Computed values

Crystal & Symmetry & System & Functional & Remark & Result & measured \\
\hline
RuIr$_{3}$ & I4/mmm, No. 139 & Pd$_{\mathrm{Ru}}$ defect, 1 in 8 & GGA-PBEsol & doubtful & substitution energy 0.46 eV & - \\
K$_{2}$CdSnS$_{4}$ & C2, No. 5 & (100) surface plane, 10.6 Å film & HISS & - & calculated band gap 3.39 eV & bulk K2CdSnS4 (monoclinic): band gap = 2.2 eV \\
Ni$_{2}$Au$_{2}$In & C2/c, No. 15 & Pb$_{\mathrm{In}}$ defect, 1 in 6 & r²SCAN & - & substitution energy 0.93 eV & - \\
BaMg6Zn4 & P-6m2 & neutral Zn vacancy (9-fold site), 33-atom cell & HISS & - & density of states within about 0.4 eV of the Fermi level 0.354 states/eV per atom & - \\
RhPt5 & P4/mmm & Cu substituting for Pt (site 3 of 3), 1 in 45 & HSE06 & - & substitution energy -0.52 eV & - \\
In4NAs3 & P-4m2 & neutral In vacancy (next to 2 N), 32-atom cell & r²SCAN & doubtful: the result may have an error that comes from the set-up or the analysis & mean outward shift of the defect site's first shell of neighbours 0.373 Å & - \\
scheelite-type CaMoO$_{4}$ & - & Pt$_{\mathrm{Mo}}$ defect, 1 in 4 & HISS & doubtful & calculated widest gap near the Fermi level 2.149 eV & undoped CaMoO4 (tetragonal scheelite, I41/a): band gap = 3.79 eV (powder, UV-vis diffuse reflectance) \\
MgZn$_{4}$Se$_{4}$Te & Cm, No. 8 & (010) surface plane, 8.2 Å film & r²SCAN & - & calculated smallest direct gap 2.559 eV & - \\
In$_{3}$GaAl$_{3}$As$_{7}$ & Imm2, No. 44 & neutral V$_{\mathrm{As}}$ defect (site 6 of 7), 28-atom cell & optB88-vdW & - & calculated widest gap near the Fermi level 0.202 eV; calculated gap between filled and empty levels 0.000 eV & - \\
Nb$_{4}$SbSe$_{8}$ & F$\bar{4}$3m, No. 216 & - & vdW-DF2 & - & density of states within about 0.4 eV of the Fermi level 0.672 states/eV per atom & - \\
Zr$_{3}$Ta$_{2}$AlC$_{2}$ & P3m1, No. 156 & neutral V$_{\mathrm{Zr}}$ defect (site 2 of 3), 32-atom cell & HSE06 & - & density of states within about 0.4 eV of the Fermi level 0.553 states/eV per atom & - \\
enargite-type Cu$_{3}$PS$_{4}$ & - & Te$_{\mathrm{S}}$ defect (site 1 of 3), 1 in 16 & SevenNet-l3i5+D3(BJ) (machine-learned potential) & - & substitution energy 1.14 eV & - \\
Sc$_{2}$Pd$_{3}$Sn$_{2}$ & R3m, No. 160 & - & HISS & - & calculated band gap 0.00 eV & - \\
Y$_{2}$Fe$_{2}$CSn$_{2}$ & C2/m, No. 12 & (010) surface plane, 6.1 Å film & HSE06 & - & density of states within about 0.2 eV of the Fermi level 0.378 states/eV per atom; spin polarisation near the Fermi level 27.55 %; largest spin moment on one atom 2.560 μB & - \\
Rb3CoH6 & Fm-3m & (110) surface, 6.0 Å film & GGA-PBEsol & - & electron affinity 1.26 eV & - \\
Ti$_{2}$GaC & R$\bar{3}$m, No. 166 & neutral Ga$_{\mathrm{C}}$ defect, 28-atom cell, from the pure elements & r²SCAN & - & formation energy 4.92 eV & - \\
CoAg$_{2}$CuSn$_{4}$ & P2/m, No. 10 & - & r²SCAN & - & density of states within about 0.4 eV of the Fermi level 0.486 states/eV per atom & - \\
ScInCrF6 & C2 & - & HSE06 & - & lattice constant a 5.847 Å; lattice constant b 9.513 Å; lattice constant c 5.975 Å; density 3.256 g/cm³; mean distance to the nearest neighbour 2.053 Å; β of the conventional cell 91.08 ° & - \\
K2NaFeO3 & Cmme & As substituting for O (next to 1 Fe), 1 in 12 & AM05 & doubtful: it includes the strain energy of another functional's geometry & substitution energy 4.22 eV & - \\
SrPt$_{2}$Si & P3$_{2}$12, No. 153 & Ca$_{\mathrm{Sr}}$ defect, 1 in 9 & HSE06 & - & substitution energy -0.07 eV & - \\
Ti$_{5}$TaAl$_{6}$ & Cmmm, No. 65 & Zr$_{\mathrm{Ti}}$ defect (next to 8 Al, 1 Ta and 3 Ti), 1 in 15 & mBEEF & - & density of states within about 0.4 eV of the Fermi level 0.699 states/eV per atom & - \\
WMoSSe$_{3}$ & Pmc2$_{1}$, No. 26 & - & HSE12+SOC & - & calculated smallest direct gap 1.870 eV & - \\
KCl$_{2}$ & C2/m, No. 12 & (010) surface plane, 10.8 Å film & TPSS & - & electron affinity 3.38 eV & - \\
GaS & C2/m, No. 12 & - & DD-RSH-CAM & - & calculated band gap 2.67 eV & GaS (β): band gap = 2.5 eV (indirect) \\
Ta$_{17}$CuN$_{18}$ & R3m, No. 160 & - & r²SCAN & - & density of states within about 0.4 eV of the Fermi level 0.192 states/eV per atom & - \\
AgPbSeF & P4/nmm, No. 129 & - & LDA & doubtful: it includes the strain energy of another functional's geometry & formation energy -1.10 eV/atom & - \\
Ca2HFBr2 & P-4m2 & - & r²SCAN+D3(BJ) & - & volume 19.6 Å³/atom & - \\
chalcopyrite GaAlAs$_{2}$ & - & (110) surface plane, 18.0 Å film & HSE06 & - & calculated band gap 1.55 eV & - \\
Mg$_{2}$AlGaTe$_{2}$Se$_{3}$ & C2/m, No. 12 & - & rev-vdW-DF2 & - & mean distance from Ga to its 4 nearest neighbours 2.559 Å; mean distance from Al to its 4 nearest neighbours 2.522 Å & - \\
ScSbTe & I4/mmm, No. 139 & neutral V$_{\mathrm{Sb}}$ defect, 30-atom cell & HSE06 & - & calculated gap between filled and empty levels 0.000 eV & - \\
MgZn2O3 & Pmn21 & neutral Mg vacancy, 48-atom cell & r²SCAN & - & calculated widest gap near the Fermi level 1.800 eV; calculated gap between filled and empty levels 0.000 eV & MgZn2O3 (alloy, P63mc): band gap = 3.99 eV (film, optical transmission) \\
HfZr3N2 & Cmmm & Nb substituting for Hf, 1 in 4 & PBEsol+DMFT & - & largest lasting moment of a d shell in the paramagnet 0.087 μB; largest instantaneous moment of a d shell 1.699 μB & - \\